DFT results

| formula | space group | case | method | remark | result | measured |
|---|---|---|---|---|---|---|
| Zr3Ru2NiGa3 | P-62m | - | PET-OMat-S (machine-learned potential) | - | bulk elastic modulus 143 GPa | - |
| hexagonal MoP | - | - | LDA | - | ΔHf -0.78 eV atom⁻¹ | - |
| Sr2Sc | I4/mmm | - | LDA | - | elastic tensor component C33 28.66 GPa; elastic tensor component C44 23.17 GPa; direction-averaged resistivity scaling figure of merit (ρ0λ) 26.06 10⁻¹⁶ Ω m²; product of resistivity and electron mean free path in the ab plane 22.52 10⁻¹⁶ Ω m²; product of resistivity and electron mean free path along the c direction 37.99 10⁻¹⁶ Ω m²; Poisson's ratio (Voigt–Reuss–Hill average) 0.268 | - |
| InAlTe3 | P2_1/m | - | SOGGA | - | hole effective mass mh* harmonically averaged over directions 0.465 m_e; G_Hill 7.42 GPa; Hill-averaged Young's modulus 19.28 GPa; Poisson's ratio (Voigt–Reuss–Hill average) 0.299; isotropic aggregate VP 2.227 km s⁻¹ | - |
| Sc5Co4Ni | P4/mmm | [100] axis strained uniaxially by +2.4% | vdW-DF-cx | - | DOS near EF (about ±0.2 eV) 0.540 states/eV per atom; DOS spin polarization near EF 28.79 %; max. atomic spin moment ms 0.431 μB | - |
| YNi2B2C | I4/mmm | +2.4% biaxial (100) strain at constant perpendicular cell length | r²SCAN | - | mean distance to the closest neighbouring atom 1.876 Å; d_min(Y–first shell) 2.518 Å; distance from Y to its farthest first-shell neighbor 2.518 Å | - |
| K2Cu2SeTe | P-6m2 | - | HSEsol | - | calculated band gap Eg 0.78 eV | - |
| CrF4 | P2_1/c | - | rVV10 | - | maximum phonon frequency at Γ (simulation cell) 724.8 cm^-1; max. atomic spin moment ms 1.649 μB | - |
| alpha-WCl6 | - | - | PET-OMAD-S+D3(BJ) (machine-learned potential) | - | lowest zone-center optical phonon frequency (negative if imaginary) 76.55 cm^-1 | - |
| LuLi5F8 | I-4m2 | - | SevenNet-l3i5 (machine-learned potential) | - | elastic tensor component C44 32.18 GPa; Poisson's ratio (Voigt–Reuss–Hill average) 0.287; isotropic aggregate VP 5.267 km s⁻¹; transverse acoustic velocity vT in polycrystalline form 2.877 km s⁻¹; elastic Debye temperature θD 442.6 K | - |
| In3AlAs4 | Pm | - | GGA-PBEsol | without LO-TO splitting | ω_max(Γ) 335 cm^-1 | - |
| LaPbS2Cl | P2_1/m | - | HSE06 | - | calculated band gap Eg 2.42 eV | - |
| In3SbSe2 | Immm | at 0.5 GPa | HSE12s | - | volume per atom 25.8 Å3/atom | - |
| MgPt5 | Cmmm | [100] axis strained uniaxially by -0.75% | GGA-PBEsol | - | lowest zone-center optical phonon frequency (negative if imaginary) 97.42 cm^-1 | - |
| AuCNS | R3m | - | HSE06 | - | calculated density 4.823 g/cm³; mean distance to the closest neighbouring atom 1.527 Å; unit-cell edge length a 4.185 Å; lattice parameter c 17.37 Å; average first-shell bond length around the Au site 2.135 Å | - |
| InPS4 | I222 | - | vdW-DF-C09 | - | volume per atom 24.3 Å3/atom | InPS4 (I-4): volume = 23.87 Å³/atom (diffraction) |